DFT results

| formula | space group | system | measured | method | result |
|---|---|---|---|---|---|
| CuCrO2 | Cmcm | at 1.5 GPa | CuCrO2 (R-3m) at ambient pressure: volume = 10.91 Å³/atom (diffraction) | DFT-PBEsol | cell volume per atom 10.3 Å³ per atom |
| Br$_5$ClPtTl$_2$ | I4mm, #107 | - | - | DFT-PBEsol | computed band gap E$_g$ 0.97 eV |